| formula | space group | system | theory | remark | volume [Å³ per atom] | experimental value |
|---|---|---|---|---|---|---|
| chalcopyrite AgAlS2 | #122 | - | MS-PBEl | - | 21.6 | volume 20.80 Å³/atom (diffraction) |
| monoclinic Ni2MoTe6 | #12 | - | rVV10 | not the ground state | 25.5 | - |
| Ca3Ga3Si2SbO14 | P321 | +1.5% biaxial strain in the (0001) plane | PBEsol | - | 12.5 | - |
| orthorhombic PtRu5Al6 | #65 | - | r2SCAN | - | 13.3 | - |
| tetragonal Sr2Pd3ZnGe4 | #115 | [001] axis strained uniaxially by +1% | HSE06 | - | 20.0 | - |
| orthorhombic EuAu | #63 | (001) biaxial strain, ε = -0.8% | PBEsol | - | 25.5 | - |
| tetragonal HfSnO4 | #129 | - | PBEsol | - | 10.8 | - |
| rhombohedral GeI3 | #148 | at 2 gigapascals | LDA | - | 33.9 | - |
| tetragonal Sr2Au4AgSn3 | #115 | (001) biaxial strain, ε = +1% | PBEsol | - | 24.2 | - |
| monoclinic Ce2LiCuO2S2 | #11 | - | SevenNet-l3i5 (machine-learned potential) | - | 16.6 | - |
| monoclinic Sr2GeS3 | #15 | - | SevenNet-l3i5 (machine-learned potential) | - | 26.3 | - |
| tetragonal Co2AgCu | #99 | - | PBEsol | - | 12.3 | - |